Simulation summary

| formula | symmetry | case | theory | remark | result | measured |
|---|---|---|---|---|---|---|
| Ge4SSe3 | Pm | Al_Ge (site 1 of 4), doped with 12.5% aluminum | mBJ | doubtful | net spin moment of the cell 0.001 μB; largest spin moment on one atom 0.000 μB | - |
| LaY3O6 | Cm | - | PBEsol | - | calculated band gap 4.01 eV | - |
| HfZrNbN3 | Imm2 | - | PET-OMat-S (machine-learned potential) | without LO-TO splitting | highest zone-center phonon frequency 531 cm⁻¹ | - |
| Cd2HgZn2Se5 | Cm | - | HSE06@PBE | - | calculated band gap 1.08 eV | - |
| LuPd3 (111) surface | Pm-3m | 6.9 Å thick | PBE | doubtful: it includes the strain energy of another functional's geometry | surface energy 1.39 J/m² | - |
| TiTa3Al2C2 | P3m1 | - | r2SCAN+rVV10 | - | density of states within about 0.4 eV of the Fermi level 0.311 states/eV per atom | - |
| TiW3C2N2 | P3m1 | B_C (next to 6 W), substituted fraction x = 1/8 | PBEsol | - | density of states within about 0.4 eV of the Fermi level 0.295 states/eV per atom | - |
| InAlO3 | R32 | - | PBE0@PBE | - | calculated widest gap near the Fermi level 4.617 eV; calculated gap between filled and empty levels 4.617 eV | - |
| Ga3Al2As5 (100) surface | Imm2 | 6.1 Å thick | PET-MAD-S 1.6 (machine-learned potential) | - | surface energy 0.79 J/m² | - |
| cassiterite (stannic oxide) | - | (001)-oriented surface, 8.0 Å thick | r²SCAN | - | electron affinity 5.67 eV | SnO2 (rutile, P42/mnm): electron affinity 4.5 eV (approximate, from conduction band minimum versus vacuum) |
| HfTiGe2Si2 (100) surface | C2 | 4.3 Å thick | PBEsol | - | surface energy 1.58 J/m² | - |
| HfOS (hafnium oxysulfide) | P213 | As_S, substituted fraction x = 1/8 | r²SCAN | - | net spin moment of the cell 1 μB; largest spin moment on one atom 0.263 μB | - |
| monoclinic Cr3Te4 (001) surface | - | 12.3 Å thick | PBE | - | work function 4.76 eV | Cr3Te4 (C2/m): work function 5.49 eV (film, 7 nm, synchrotron photoemission) |
| Hf2TaGe4Si2 | C222 | - | PET-OMat-S (machine-learned potential) | - | formation energy -0.38 eV per atom | - |
| GeBiSbSe4 | - | sheet | r²SCAN | doubtful | ionization potential 4.85 eV | - |
| Ca3BN3 (110) surface | P4/mmm | 5.1 Å thick | LDA | - | electron affinity 2.37 eV | - |
| ZrTiN | Pmn21 | - | LDA | - | density of states within about 0.2 eV of the Fermi level 0.515 states/eV per atom | - |
| Sn2GeSi3N8 | Pm | V_Si^0 (site 2 of 3), 28-site supercell | r²SCAN | - | mean outward shift of the defect site's first shell of neighbours 0.255 Å; largest shift of a host atom 0.428 Å | - |
| PdNiSi2 (100) surface | P21 | 9.0 Å thick | MACE-MPA-0 (machine-learned potential) | - | surface energy 1.05 J/m² | - |
| As2Se3 (arsenic selenide) | C2/m | - | r2SCAN+rVV10 | - | volume 24.2 Å³ per atom | volume 23.13 Å³/atom (diffraction) |
| Hf2TiSe6 | P-3m1 | Nb substituting for Ti, 1 in 4 | r2SCAN+D3(BJ) | doubtful: it includes the strain energy of another functional's geometry | substitution energy 1.15 eV | - |
| Hf3Rh3Si2Ge | P-6 | - | PET-MAD-S 1.6 (machine-learned potential) | doubtful: the cell and its end members may not have kept one structure | energy of mixing from HfRhGe and HfRhSi in the P-62m structure -7.521 meV/atom | - |
| SnGe2Se2Te | P3m1 | (11-20) surface, 8.3 Å film | HSE06@PBE | - | ionization potential 5.10 eV | - |
| Ga3P2Sb (11-20) surface | P3m1 | 6.0 Å thick | LDA | doubtful: the gap is so narrow that the bands may be crossed or inverted | calculated smallest direct gap 0.195 eV | Ga3P2Sb (alloy, F-43m): band gap 1.65 eV (film) |